ThS2Cl2 [C2/m, No. 12] by HSE06+D3 => calculated bandgap energy 2.91 eV
SrSiN2 [P21/c, No. 14] by DD-r²SCANH with spin-orbit coupling => calculated bandgap energy 4.94 eV; vs experiment: optical gap 4.2 eV (roughly, at an unstated temperature)
Ra2CuO2I [R-3m, No. 166] by r²SCAN+rVV10 => calculated bandgap energy 2.28 eV
SrRh2Sb2 [I4/mmm, No. 139] by r²SCAN+rVV10 => calculated bandgap energy 0.00 eV